r2SCAN+rVV10 run on HfO(C4O4) (space group P4/m, No. 83) finished: volume per atom = 14.3 Å³/atom
HSE06 run on MgHF (space group C2/m) finished: volume per atom = 15.3 Å³/atom
r2SCAN+rVV10 run on Ca2In (space group Pnma) finished: volume per atom = 31.6 Å³/atom; vs expt.: volume = 32.53 Å³/atom (diffraction)
r2SCAN+rVV10 run on Na2GeSeCl2 (space group Pmn21, No. 31) finished: volume per atom = 22.6 Å³/atom
r2SCAN+rVV10 run on Ba(BH4)Br (space group R3m) finished: volume per atom = 15.4 Å³/atom
r²SCAN run on LiSi8 (space group R3m, No. 160) finished: volume per atom = 18.4 Å³/atom
r²SCAN run on Ba2Sn (space group Pnma, No. 62) finished: volume per atom = 44.4 Å³/atom
optB86b-vdW run on NbOI2Cl (space group C2) finished: volume per atom = 28.7 Å³/atom